Simulation summary

tetragonal VNbO5 (space group P4/nmm, #129) was studied in HSE06+D3(BJ), where its calculated Eg (direct) equals 2.792 eV.

trigonal Ge2As2Te5 (space group P-3m1, #164) was studied in HSE, where its calculated Eg (direct) equals 0.632 eV.

In experiments on Cd0.25Zn0.75O (alloy, P63mc), the band gap is 2.46 eV (film, near-band-edge luminescence). Within PBE0, tetragonal ordered Cd0.25Zn0.75O (space group P-4m2, #115) is found to have a calculated Eg (direct) of 2.490 eV and a median optical transition energy of 9.520 eV.

Within HSE, trigonal Ca3Ga3Sn2VO14 (space group P321, #150) (same cell size and shape as Ca3Al3Sn2VO14) is found to have a calculated Eg (direct) of 3.231 eV and a median optical transition energy of 9.216 eV.

orthorhombic BaCu2TiS4 (space group I222, #23) (pressure: 3 GPa) was studied in GGA-PBEsol, where its calculated Eg (direct) equals 0.354 eV.

Within HSE06+D3, monoclinic PbH4 (space group C2/c, #15) (pressure: 1 GPa) is found to have a calculated Eg (direct) of 5.173 eV.

Within HSE06+D3(BJ), monoclinic AsS (space group C2/c, #15) (pressure: 3 GPa) is found to have a calculated Eg (direct) of 2.141 eV.

Within GGA-PBEsol, monoclinic BaHfSb2O8 (space group C2/m, #12) (ε_biax = +0.75% in the (001) plane) is found to have a calculated Eg (direct) of 2.405 eV.

monoclinic YSc2InN4 (space group Cm, #8) was studied in DD-r2SCANH, where its calculated Eg (direct) equals 2.455 eV.

As measured, unstrained BaS (NaCl structure, Fm-3m) has a smallest direct gap of 3.94 eV (2 K, at X). Within GW (G0W0@HSE06), rock-salt BaS (ε_biax = +1.6% in the (111) plane) is found to have a calculated Eg (direct) of 4.017 eV.

cubic CaSiO3 perovskite was studied in GLLB-SC, where its calculated Eg (direct) equals 8.240 eV.

Within rev-vdW-DF2, orthorhombic GeH3Cl (space group Cmc2_1, #36) is found to have a calculated Eg (direct) of 4.841 eV.